First-principles data

KLaGe2O6 (space group Imm2, No. 44) | LC-ωPBE (remark: doubtful) | calculated band gap 7.8 eV
Ti3Co4Zn (space group R-3m, No. 166) | PBEsol | density of states within about 0.2 eV of the Fermi level 0.661 states/eV per atom | spin polarisation near the Fermi level 39.16 % | shear modulus (Hill average) 71.99 GPa | Young's modulus (Hill average) 191.5 GPa | elastic constant C11 298.4 GPa | elastic constant C12 141.3 GPa
Cu2CdSiSTe3 (space group Cm) | SevenNet-0 (machine-learned potential) | formation energy -0.3 eV/atom
Sc2Cu2C (space group R-3m, No. 166), on the lattice of Sc2Ag2C | HSE06 | density of states within about 0.2 eV of the Fermi level 0.339 states/eV per atom
AlB2N3 (space group P-4m2, No. 115), +0.5% biaxial strain in the (001) plane | r²SCAN | volume 7 Å³/atom
AsSI (space group P21/m) | PBEsol+D3 | volume 28 Å³/atom
ZrTiBr8 (space group P2) | rVV10 | formation energy -1.6 eV/atom
Pb4AtI7 (space group Cm, No. 8) | r2SCAN+rVV10 | mean distance from At to its 3 nearest neighbours 3.300 Å | mean distance from I to its 3 nearest neighbours 3.238 Å
SnPb3F4Br4 (space group Cm), -0.8% uniaxial strain along [010] | rVV10 | longest distance from Sn to its first shell of neighbours 2.329 Å | mean transverse strain 0.251 %
RbK2TlI4 (space group P2/m, No. 10) | WC | formation energy -1.4 eV/atom
Ge2CdS2Te (space group P3m1, No. 156) | PBEsol | elastic constant C11 105.4 GPa | elastic constant C12 43.45 GPa | elastic constant C13 37.82 GPa | elastic constant C33 69.97 GPa | elastic constant C44 -3.38 GPa
BaSrCo3O5 (space group Amm2, No. 38) | r²SCAN (remark: doubtful: it relaxed to a cell whose proportions differ from the given one's by over 8%) | calculated band gap 0.0 eV
BaLaNi2Ru2Ge4 (space group C222) | MACE-MPA-0 (machine-learned potential) | formation energy -0.5 eV/atom
ZnO (zinc monoxide) (space group P3m1, No. 156) | TM | calculated smallest direct gap 0.586 eV [experiment: ZnO (wurtzite, P63mc): band gap = 3.2 eV]
CoSi (cobalt monosilicide) (space group Immm, No. 71), +3.38% shear strain between [010] and [001] | AM05 | density of states within about 0.2 eV of the Fermi level 0.556 states/eV per atom | mean Fermi velocity 3.020 10⁵ m/s
thortveitite-type scandium pyrosilicate, -1.2% biaxial strain in the (001) plane | SevenNet-l3i5 (machine-learned potential) | energy relative to the unstrained cell 2.457 meV/atom | mean in-plane stress, positive in tension -2.798 GPa
VTe2 (vanadium(IV) telluride) (space group P-3m1, No. 164), +1.2% shear strain between [1-100] and [0001] | mBEEF (remark: doubtful: the cells may be in different spin or electronic states, so their differences needn't come from the stated change) | magnetic moment 0.4 μB/atom
PdNiGe (space group P4/nmm, No. 129), +1.5% biaxial strain in the (110) plane | r²SCAN | calculated band gap 0.0 eV
Na2MgHgF6 (space group R3, No. 146) | rev-vdW-DF2 | calculated band gap 2.9 eV
Ga5AgS8 (space group F-43m, No. 216) | PET-MAD-S 1.6 (machine-learned potential) | volume 19 Å³/atom
ScNbP2 (space group R3m, No. 160) | PBEsol | elastic constant C33 253.7 GPa | elastic constant C44 122.5 GPa | Poisson's ratio (Hill average) 0.245 | longitudinal speed of sound in a polycrystal 7.272 km/s | transverse speed of sound in a polycrystal 4.224 km/s | elastic Debye temperature 545.3 K
K2TlTaSe4 (space group I-42m, No. 121), -2.4% biaxial strain in the (001) plane | PET-OMat-S (machine-learned potential) | energy relative to the unstrained cell 4.472 meV/atom | mean in-plane stress, positive in tension -0.926 GPa
Li5InO4 (space group P2/m, No. 10) | evGW0@r2SCAN | calculated smallest direct gap 6.202 eV
AgHS (space group Aem2, No. 39), +0.75% biaxial strain in the (100) plane | GW (G0W0 from PBEsol) | calculated smallest direct gap 3.729 eV
Mg3CdO4 (space group Pmmm, No. 47), -0.75% uniaxial strain along [100] | PBEsol | static dielectric constant 17
NaGaGeSeS3 (space group P1) | PBEsol | electron effective mass 0.39 m_e
IrGaGe (space group F-43m) | SevenNet-l3i5 (machine-learned potential) | volume 17 Å³/atom
MoPt2Cu (space group P4/mmm) | HSE12s | density of states within about 0.2 eV of the Fermi level 0.418 states/eV per atom | mean Fermi velocity 6.591 10⁵ m/s | shear modulus (Hill average) 115.6 GPa | Young's modulus (Hill average) 297.4 GPa | elastic constant C11 452.0 GPa | elastic constant C12 93.40 GPa
MgSiO3 (space group C2/m), +2.4% biaxial strain in the (001) plane | r²SCAN | volume 10 Å³/atom [experiment: unstrained MgSiO3 (Pbca): volume = 10.40 Å³/atom (diffraction)]
Ag2CuGeTe4 (space group I-42m) | PBEsol | density of states within about 0.2 eV of the Fermi level 0.450 states/eV per atom | shear modulus (Hill average) 13.81 GPa | Young's modulus (Hill average) 38.14 GPa | elastic constant C11 61.92 GPa | elastic constant C12 45.30 GPa | elastic constant C13 49.50 GPa
NaInP2Se3S3 (space group P1, No. 1) | PET-OMat-S+D3(BJ) (machine-learned potential) | lowest optical phonon at the zone centre (negative if imaginary) 35.00 cm⁻¹
MgHg2S3 (space group Immm), on the lattice of MgCd2S3 | PET-OMAD-S (machine-learned potential) (remark: without LO-TO splitting) | highest zone-center phonon 256 cm-1